Calculated properties

Compound	Space group	System	Theory	Remark	Result	expt.
IrPt	I41/amd	-	PBEsol	-	density of states within about 0.2 eV of the Fermi level 1.129 states/eV per atom; mean Fermi velocity 4.549 10⁵ m/s	-
orthorhombic Nb8Co3Cu	No. 21	-	r2SCAN	-	density 8.756 g/cm³; mean distance to the nearest neighbour 2.559 Å; lattice constant a 4.940 Å; lattice constant b 8.711 Å; lattice constant c 8.669 Å; mean distance from the Nb site to its 15 nearest neighbours 2.986 Å	-
orthorhombic Zr2TiCo3Cu6	No. 69	+1.6% biaxial strain in the (001) plane	HSE06	-	volume 13.3 Å³/atom	-
BaLaMn2S5	P4/mmm	at 2 GPa	HSE06	-	largest spin moment on one atom 4.130 μB	-
tetragonal AuCuBi2O2S2	No. 115	-	v2-sregTM	-	hole mass (harmonic mean over directions) 0.493 m_e; median energy of the optical transitions 4.062 eV	-
triclinic AlIn2Se3	No. 1	-	GW (G0W0 from r2SCAN)	-	theoretical band gap 2.13 eV	-
SiH4	C2/c	-	r2SCAN0	doubtful: the result may owe much to the strain of another method's geometry	reflectance at 589 nm 4.396 %; refractive index at 589 nm 1.531; refractive index at 193 nm 1.706	-
tetragonal HfAu5Zn4	No. 123	-	MACE-MPA-0 (machine-learned potential)	-	elastic constant C44 47.63 GPa; Poisson's ratio (Hill average) 0.398	-
hexagonal PuAl2	No. 191	-	r2SCAN	not the ground state; doubtful: it relaxed to a cell whose proportions differ from the given one's by over 8%	lowest optical phonon at the zone centre (negative if imaginary) 175.5 cm⁻¹	-
orthorhombic Fe2BiSbO8	No. 71	-	r2SCAN	-	density of states within about 0.4 eV of the Fermi level 0.318 states/eV per atom; largest spin moment on one atom 2.763 μB	-
layered perovskite Sr2MoO4	No. 139	-1% uniaxial strain along [001]	r2SCAN	-	mean transverse strain 0.226 %	-
orthorhombic CS2	No. 60	-	PBEsol+D3(BJ)	-	hole mass (harmonic mean over directions) 1.541 m_e	-
tetragonal CoNi12Ag3	No. 123	-	r2SCAN	-	transverse speed of sound in a polycrystal 2.866 km/s; elastic Debye temperature 420.0 K	-
Bi2O3	P-421c	-	SCAN	-	electron effective mass 0.33 m_e	-
V4Pd	Fmmm	-	mBEEF	-	density of states within about 0.2 eV of the Fermi level 1.226 states/eV per atom	-
TaW2AlC2	P63/mmc	-	PET-OMat-S (machine-learned potential)	-	shear modulus (Hill average) 116.6 GPa; Young's modulus (Hill average) 299.2 GPa; elastic constant C11 376.8 GPa; elastic constant C12 142.6 GPa; elastic constant C13 174.9 GPa; elastic constant C33 334.3 GPa	-
monoclinic C5FeS5	No. 15	at 2 GPa	r2SCAN+rVV10	-	volume 19.3 Å³/atom	-
Pb3CdS2Se2	R-3m	-	r2SCAN-L	doubtful: it includes the strain energy of another functional's geometry	formation energy -0.67 eV/atom	-
monoclinic TiVB6	No. 8	-	HSE06	-	lowest optical phonon at the zone centre (negative if imaginary) 336.8 cm⁻¹	-
tetragonal LaPb	No. 141	-	LDA	-	volume 29.6 Å³/atom	-
Ca2MgAg4Zn3	P-4m2	-	PBEsol	-	formation energy -0.21 eV/atom	-
trigonal Li2ThN2	No. 164	-	PET-OMat-S (machine-learned potential)	-	shear modulus (Hill average) 63.41 GPa; Young's modulus (Hill average) 159.8 GPa; elastic constant C11 224.6 GPa; elastic constant C12 67.19 GPa; elastic constant C13 59.32 GPa; elastic constant C33 183.9 GPa	-
tetragonal La3Ni2N6	No. 139	-	PBEsol	not the ground state; doubtful	formation energy -0.37 eV/atom	-
Mg2Zn2STe3	R3m	-	B1WC	-	theoretical band gap 1.38 eV	-
SnCd5Se3TeS2	Cm	on the lattice of SnGe5Se3TeS2	optB88-vdW	-	density of states within about 0.4 eV of the Fermi level 0.107 states/eV per atom	-
rhombohedral CuAuSn6	No. 148	-	r2SCAN	-	density of states within about 0.2 eV of the Fermi level 0.434 states/eV per atom	-
tetragonal LaIrInGa4	No. 123	-	r2SCAN	-	density of states within about 0.2 eV of the Fermi level 0.297 states/eV per atom	-
hexagonal MgWN2	No. 194	+2% biaxial strain in the (0001) plane	MN12-L	-	theoretical smallest direct gap 1.965 eV	-
tetragonal BaLa5Te8	No. 82	-	PBEsol	-	bulk modulus 54 GPa	-
trigonal Ti3SSe3Te2	No. 156	-	rev-vdW-DF2	-	volume 22.8 Å³/atom	-
rhombohedral CaRuPb2O6	No. 148	+4.5% uniaxial strain along [1-100]	PET-OMat-S (machine-learned potential)	-	volume 14.5 Å³/atom	-
tetragonal MgV2O4	No. 141	-	r2SCAN	-	volume 10.5 Å³/atom	MgV2O4 (Fd-3m): volume 10.66 Å³/atom (diffraction)